Calculated properties

| Compound | Space group | Case | Theory | Remark | Result | experiment |
|---|---|---|---|---|---|---|
| cubic Mg2RuH6 | No. 225 | under 12 GPa pressure | r2SCAN-L | - | volume 7.0 Å³/atom | - |
| Mg2CdZnTe4 | Cm | - | DFT-PBEsol | - | electron effective mass 0.13 m_e | - |
| cubic MnTiF6 | No. 225 | -1.5% biaxial strain parallel to (111), zero out-of-plane strain | DFT (r2SCAN) | - | magnetic moment 0.62 μB/atom | - |
| triclinic CsB3S5 | No. 1 | - | hybrid DFT (HSE06) | - | theoretical smallest direct gap 3.578 eV | - |
| triclinic HfNb3In2 | No. 1 | - | HSE12+SOC | - | density of states within about 0.4 eV of the Fermi level 0.495 states/eV per atom | - |
| trigonal SrRh2S6 | No. 162 | - | DFT-PBEsol | - | density 4.644 g/cm³; mean distance to the nearest neighbour 2.375 Å; lattice constant a 6.623 Å; lattice constant c 4.574 Å; mean distance from the S site to its 2 nearest neighbours 2.336 Å | - |
| tetragonal Ti2InSi | No. 123 | - | TPSS | - | density of states within about 0.2 eV of the Fermi level 0.546 states/eV per atom; mean Fermi velocity 3.414 10⁵ m/s | - |
| rhombohedral KBiHf2O6 | No. 146 | - | HSE06+BSE | - | reflectance at 589 nm 14.50 %; refractive index at 589 nm 2.230 | - |
| Hf2ZrGeO8 | Cmmm | - | DFT (r2SCAN) | - | transverse speed of sound in a polycrystal 3.874 km/s; elastic Debye temperature 566.0 K | - |
| VMo3 | Fm-3m | - | SG4 | - | theoretical band gap 0.00 eV | - |
| Zr2TiAg3 | P4/mmm | on the lattice of Zr2TiZn3 | hybrid DFT (HSE06) | - | magnetic moment 0.53 μB/atom | - |
| rhombohedral HgZn4S2Te3 | No. 160 | biaxially strained by +0.5% in the (0001) plane | hybrid DFT (HSE06) | - | theoretical smallest direct gap 0.321 eV | - |
| monoclinic Mg4HgPbSe4Te2 | No. 8 | biaxially strained by -1.5% in the (010) plane | SCAN+rVV10 | - | theoretical band gap 1.30 eV | - |
| trigonal MgCd3SSe3 | No. 156 | biaxially strained by -4.5% in the (0001) plane | hybrid DFT (HSE06) | - | theoretical smallest direct gap 1.816 eV; energy relative to the unstrained cell 32.85 meV/atom; mean in-plane stress, positive in tension -4.280 GPa | - |
| orthorhombic Ta3AgAu2Zn6 | No. 65 | - | DFT-PBEsol | - | volume 15.4 Å³/atom | - |
| rock salt GaTe | - | - | vdW-DF-cx | - | theoretical band gap 0.00 eV | GaTe (layered, C2/m): band gap 1.8 eV (0 K) |
| α-TiPt | - | - | DFT-PBEsol | - | volume 15.1 Å³/atom | TiPt (Pm-3m): volume 16.26 Å³/atom (diffraction) |
| Mg3Zn3S4Se2 | P3m1 | - | PET-OMAD-S (machine-learned potential) | - | elastic constant C44 15.10 GPa; Poisson's ratio (Hill average) 0.348; longitudinal speed of sound in a polycrystal 4.968 km/s; transverse speed of sound in a polycrystal 2.399 km/s; elastic Debye temperature 286.7 K | - |
| orthorhombic Sn4Se3Te | No. 65 | biaxially strained by +2.4% in the (010) plane | DFT (r2SCAN) | - | lattice constant a 8.842 Å; lattice constant b 12.18 Å; lattice constant c 4.422 Å; density 5.855 g/cm³; mean distance to the nearest neighbour 3.026 Å; shortest distance from Se to its first shell of neighbours 2.969 Å | - |
| monoclinic LaY2In3Se6 | No. 12 | C2/m ordering, 67% unlike pairs | DFT (r2SCAN) | - | theoretical band gap 1.15 eV | - |
| tetragonal TiMn2Mg | No. 123 | - | TM | doubtful: it includes the strain energy of another functional's geometry | formation energy 0.13 eV/atom | - |
| tetragonal MgCd3Te4 | No. 115 | - | DFT-PBEsol | - | hole mass (harmonic mean over directions) 0.210 m_e; shear modulus (Hill average) 13.44 GPa; Young's modulus (Hill average) 36.27 GPa; elastic constant C11 62.56 GPa; elastic constant C12 24.19 GPa | - |
| rhombohedral Ga5N3P2 | No. 160 | - | r2SCAN-L | - | density of states within about 0.2 eV of the Fermi level 0.045 states/eV per atom | - |
| orthorhombic Fe2TlTe3 | No. 63 | up-down-up-down spin configuration | DFT (r2SCAN) | doubtful | energy relative to the parallel start -87.04 meV per Fe atom | - |
| tetragonal CuInSn | No. 99 | - | DFT-PBEsol | - | density of states within about 0.2 eV of the Fermi level 0.412 states/eV per atom | - |
| tetragonal SbPSe | No. 129 | - | HSE06+D3(BJ) | - | volume 20.7 Å³/atom | - |
| rock salt CdS | No. 225 | biaxially strained by -3% in the (110) plane | SevenNet-l3i5+D3(BJ) (machine-learned potential) | - | energy relative to the unstrained cell 14.24 meV/atom; mean in-plane stress, positive in tension -3.873 GPa | - |
| triclinic C4H6Cl10Si4 | No. 2 | under 4 GPa pressure | PET-OMAD-S+D3(BJ) (machine-learned potential) | - | volume 14.6 Å³/atom | C4H6Cl10Si4 (P-1) at ambient pressure: volume 18.94 Å³/atom (293 K, diffraction) |
| cubic NpTe | No. 225 | - | OFR2 | - | density of states within about 0.2 eV of the Fermi level 2.442 states/eV per atom; mean Fermi velocity 1.231 10⁵ m/s; spin polarisation near the Fermi level 80.51 %; largest spin moment on one atom 4.103 μB | - |
| monoclinic WMoRuCo5 | No. 5 | -2.4% [010] uniaxial strain | PET-OMat-S (machine-learned potential) | - | volume 11.9 Å³/atom | - |
| C6H12AgN2O8 | P-1 | - | rVV10 | - | volume 9.2 Å³/atom | - |
| cubic MnRh2Ga | No. 225 | ferromagnetic alignment | N12 | - | magnetic moment 1.03 μB/atom | - |